C8H6BrIN2O3 (P-1): theory against experiment

### Volume
| source | value | notes |
|---|---|---|
| r²SCAN+rVV10 | 12.24 Å³/atom | calculated |
| expt. | 13.09 Å³/atom | 293 K, diffraction |